Calculated properties

MoAs in Cmcm | DFT-LDA | N(E) within ~0.4 eV of EF 0.701 states/eV per atom
orthorhombic La2PdRh2Sn3 in Amm2, ε_biax = +1% in the (001) plane | SevenNet-l3i5 (machine-learned potential) | average volume per atom 24.0 Å³ per atom
NbFeSb in P63mc | TM | formation energy from the elements -0.22 eV per atom
Sr4ZnCdSi4O2S12 in P-4 | r2SCAN meta-GGA | average volume per atom 23.0 Å³ per atom
InGa5AsSb5 in P3m1, -1.2% uniaxial strain along [0001] | r²SCAN-L | average volume per atom 28.6 Å³ per atom
Sc3Se2S in Immm | DFT (PBEsol) | average volume per atom 18.9 Å³ per atom
orthorhombic AgNiY in Pmma | MACE-MPA-0 (machine-learned potential) (remark: without LO-TO splitting) | highest optical phonon frequency at Γ 193 cm-1
cubic AgSbSr2 in Fm-3m | WC | modulus of rigidity (Hill average) 24.94 GPa | polycrystalline Young's modulus (Hill) 61.59 GPa | single-crystal elastic constant C11 76.79 GPa | single-crystal elastic constant C12 19.69 GPa | single-crystal elastic constant C44 22.78 GPa | isotropic Poisson ratio (VRH) 0.235
rhombohedral LaNa3Se3 in R-3 | PET-OMAD-S (machine-learned potential) | wavenumber of the lowest-lying optical phonon at the Brillouin zone centre (negative if imaginary) 39.67 cm-1
tetragonal Fe3Mn2 in I4/mmm | PET-OMat-S (machine-learned potential) | wavenumber of the lowest-lying optical phonon at the Brillouin zone centre (negative if imaginary) 159.6 cm-1
rhombohedral BrIN2Pb4 in R-3m | MACE-MPA-0 (machine-learned potential) | single-crystal elastic constant C44 16.92 GPa | isotropic Poisson ratio (VRH) 0.366 | polycrystalline longitudinal elastic wave velocity vl 2.834 km/s | S-wave velocity of the polycrystalline material 1.302 km/s | θD from the mean sound velocity 147.5 K
orthorhombic HgSeTe3Zn3 in Amm2 | HSE06 hybrid DFT | calculated bandgap energy 0.92 eV
cubic AgBN4Si4 in P-43m | DFT (PBEsol) | wavenumber of the lowest-lying optical phonon at the Brillouin zone centre (negative if imaginary) -51.35 cm-1 | birefringence Δn (ne − no) 0.000
fct CoPt, ε_biax = -1.5% in the (001) plane | MEAM (force field) | average volume per atom 13.4 Å³ per atom; vs measured: unstrained CoPt (P4/mmm): volume = 13.34 Å³/atom (diffraction)
Ti2CrN3 in I4/mmm | MACE-MPA-0 (machine-learned potential) | wavenumber of the lowest-lying optical phonon at the Brillouin zone centre (negative if imaginary) 154.3 cm-1
cubic AgF6NiRb2 in Fm-3m | DFT (PBEsol) | average volume per atom 14.8 Å³ per atom
trigonal Re2S5Te3W2 in P3m1, (0001) biaxial strain, ε∥ = +2%, ε⊥ = 0 | WC | N(E) within ~0.4 eV of EF 0.414 states/eV per atom
monoclinic NbPt3S8 in C2/m | rev-vdW-DF2 | N(E) within ~0.4 eV of EF 0.288 states/eV per atom
tetragonal O3Se in P-42_1c | DFT-LDA | calculated minimum vertical band gap 2.626 eV
tetragonal Al4RuTi3 in P4/mmm, using the RuCu3Al4 cell parameters | HSE06 hybrid DFT | single-crystal elastic constant C33 263.6 GPa | single-crystal elastic constant C44 148.1 GPa | isotropic Poisson ratio (VRH) 0.392 | polycrystalline longitudinal elastic wave velocity vl 7.472 km/s | S-wave velocity of the polycrystalline material 3.148 km/s | θD from the mean sound velocity 449.0 K
rhombohedral Te3Y8 in R-3m, at p = 4 GPa | r2SCAN meta-GGA | volume change -7.510 %
Cu7Ag2 in P-31m, +3% shear strain between [0001] and [1-100] | MACE-MPA-0 (machine-learned potential) | E_strain 1.372 meV atom⁻¹ | τ 1.086 GPa
cubic CoIrMgZr in P-43m | DFT-LDA | N(E) within ~0.4 eV of EF 0.494 states/eV per atom | spin polarisation near the Fermi level 2.82 % | max. atomic spin moment ms 0.487 Bohr magnetons
KBa2BiO5 in Immm, -0.5% biaxial strain in the (010) plane | LAK | electron effective mass m* 0.74 m0
rhombohedral B7NP6 in R3m | HSE06 hybrid DFT | calculated minimum vertical band gap 1.834 eV
Ba2HfOS3 in Immm | AM05 | θD from the mean sound velocity 292.7 K
trigonal AlGaInN3 in P3m1 | PET-MAD-S 1.6 (machine-learned potential) | modulus of rigidity (Hill average) 88.10 GPa | polycrystalline Young's modulus (Hill) 226.5 GPa | single-crystal elastic constant C11 315.6 GPa | single-crystal elastic constant C12 108.8 GPa | single-crystal elastic constant C13 88.16 GPa | single-crystal elastic constant C33 384.6 GPa
TiZr3S4Se4 in P3m1, +0.5% uniaxial strain along [1-100] | HSE06+D3 | lattice constant a 7.340 Å | c 6.106 Å | crystallographic density Dx 4.476 g/cc | nearest-neighbor distance averaged over all atoms 2.529 Å | shortest S nearest-neighbour distance 2.452 Å | maximum first-shell S–neighbour separation r_max 2.544 Å
tetragonal BrILi2 in P4/mmm | DFT-LDA | formation energy from the elements -1.64 eV per atom
hexagonal FeNiSi in P6_3/mmc | HSE06 hybrid DFT | calculated bandgap energy 0.00 eV
tetragonal Al2LaPd2 in P4/nmm | PET-OMAD-S (machine-learned potential) (remark: without LO-TO splitting) | highest optical phonon frequency at Γ 298 cm-1
cubic Ir3Mn4PtRh4Si4 in P-43m | HSE06 hybrid DFT | N(E) within ~0.4 eV of EF 0.220 states/eV per atom | spin polarisation near the Fermi level 60.11 % | max. atomic spin moment ms 4.090 Bohr magnetons